formula & symmetry & case & method & remark & result & experiment \\
\hline
hexagonal CdTe & - & - & bond-order (force field) & - & cell volume per atom 34.1 Å3/atom & CdTe (F-43m): volume 34.01 Å³/atom (diffraction) \\
As$_{2}$Sb$_{2}$SeTe$_{5}$ & Pm, #6 & free-standing 2D crystal, 2L & PBE+D3(BJ) & doubtful & electron affinity χ 4.07 eV & - \\
Pt2Mo-type VNi2 & Immm & - & LDA & - & near-Fermi-level density of states (DOS, window half-width ≈ 0.2 eV) 0.849 states/eV per atom; ⟨v$_{F}$⟩ 3.527 10⁵ m/s & - \\
TiNbCo4 & F-43m & Ni substituting for Co, 1 in 16 & r2SCAN+rVV10 & doubtful & net spin magnetic moment per cell 19.45 Bohr magnetons & - \\